Simulation summary

Calculations on zinc(II) sulfide (P3m1) (-1.2% uniaxial strain parallel to [0001]) with Stillinger-Weber (force field) yield an atomic volume of 20 A^3/atom. As measured, unstrained ZnS (10-layer polytype, P63mc) has a volume of 19.76 Å³/atom (diffraction). Calculations on SiGe2N4 (P2_1/m) with PET-OMat-S (machine-learned potential) yield an atomic volume of 12 A^3/atom.